Calculated properties

Crystal & Space group & System & Theory & Remark & Highest zone-center phonon frequency [cm-1] & experiment \\
\hline
NiCo$_{2}$Pt & P4/mmm & - & HSE06 & without LO-TO splitting & 247 & - \\
B2CSe & I-42d & at 5 GPa & r²SCAN & without LO-TO splitting & 995 & - \\
Sc$_{2}$NiZn & Amm2 & same cell size and shape as Y$_{2}$NiZn & r²SCAN & without LO-TO splitting & 202 & - \\
MgCdHg2Te4 & P-42m & - & PET-OMAD-S+D3(BJ) (machine-learned potential) & without LO-TO splitting & 257 & - \\
RuNi$_{3}$ & I4/mmm & - & HSE06 & doubtful: the cells may be in different spin or electronic states, so their differences needn't come from the stated change; without LO-TO splitting & 289 & - \\
V$_{2}$WSi$_{2}$ & P4/mbm & - & MACE-MPA-0 (machine-learned potential) & without LO-TO splitting & 477 & - \\
LiCuGa$_{2}$Se$_{4}$ & I$\bar{4}$ & - & PBEsol & without LO-TO splitting & 373 & - \\
KNa$_{2}$TlBrCl$_{3}$ & Pm & ε$_{biax}$ = -3% in the (001) plane & SevenNet-0 (machine-learned potential) & without LO-TO splitting & 164 & - \\
HfIr$_{2}$Ga & I4/mmm & ε$_{biax}$ = -0.8% in the (001) plane & PBEsol & without LO-TO splitting & 203 & - \\
TiNbSe4 & P2/m & +2% biaxial strain in the (001) plane, other dimensions held & HSE06+D3(BJ) & without LO-TO splitting & 331 & - \\
Y$_{2}$NiGe & Amm2 & - & HSE06 & without LO-TO splitting & 209 & - \\
ordered Sc$_{0.25}$Ga$_{0.5}$Al$_{0.25}$N & Cmmm & ε$_{biax}$ = +2% in the (010) plane & r²SCAN & without LO-TO splitting & 698 & - \\
3R-CuInO$_{2}$ & - & sheared by +1.2% between the [0001] and [1$\bar{1}$00] axes & SevenNet-0 (machine-learned potential) & without LO-TO splitting & 643 & unstrained CuInO2 (3-layer polytype, R-3m): highest zone-centre phonon = 678 cm⁻¹ (powder, Raman) \\
Ra$_{3}$Sr$_{3}$Te$_{2}$O$_{4}$ & P$\bar{1}$ & - & PET-MAD-S 1.6 (machine-learned potential) & without LO-TO splitting & 425 & - \\
VPd$_{2}$ & Cmcm & - & MACE-MPA-0 (machine-learned potential) & without LO-TO splitting & 198 & - \\
ordered Cd$_{0.8}$Zn$_{0.2}$S$_{0.6}$Se$_{0.4}$ & R3m & - & PBEsol & without LO-TO splitting & 315 & - \\
Al$_{4}$NP$_{2}$Sb & P$\bar{4}$m2 & - & SevenNet-l3i5 (machine-learned potential) & without LO-TO splitting & 474 & - \\
LaIn2BiTe4 & P2/m & +3.6% biaxial strain in the (001) plane & r²SCAN & without LO-TO splitting & 123 & - \\
NaAgLiSb & P63mc & +1% biaxial strain in the (0001) plane & vdW-DF3-opt1 & without LO-TO splitting & 316 & - \\
ScBiO4 & C2/c & on the lattice of YBiO4 & r²SCAN & without LO-TO splitting & 585 & - \\
cubic CdO$_{2}$ & - & - & r²SCAN & without LO-TO splitting & 875 & - \\
Ti$_{4}$CuZn & P4/mmm & - & r²SCAN & without LO-TO splitting & 291 & - \\
Mg$_{2}$GaPN$_{4}$ & Pmn2$_{1}$ & biaxially strained by +1.6% in the (001) plane, cell otherwise fixed & r2SCAN+D3(BJ) & without LO-TO splitting & 925 & - \\
Cd3Pb2STe4 & R3m & - & r²SCAN & without LO-TO splitting & 173 & - \\
Ag$_{2}$CuSiTe$_{4}$ & I$\bar{4}$2m & - & PET-OMAD-S (machine-learned potential) & without LO-TO splitting & 324 & - \\
Ca$_{2}$AlF$_{8}$ & C2/m & - & r²SCAN & without LO-TO splitting & 617 & - \\
AlB2N3 & P3m1 & +1% biaxial strain in the (11-20) plane & r²SCAN & without LO-TO splitting & 1152 & - \\
V$_{2}$Zn$_{5}$Pt & C222 & - & PET-OMat-S (machine-learned potential) & without LO-TO splitting & 242 & - \\
TiSi$_{3}$C$_{4}$ & R3m & at p = 4 GPa & r²SCAN & without LO-TO splitting & 892 & - \\
NbOsSb & F$\bar{4}$3m & - & PBEsol & without LO-TO splitting & 199 & - \\
Ti$_{4}$O & Pm$\bar{3}$m & same cell size and shape as Zr$_{4}$O & PBEsol & without LO-TO splitting & 294 & - \\
In5GaS8 & I-4 & - & PBEsol & without LO-TO splitting & 316 & - \\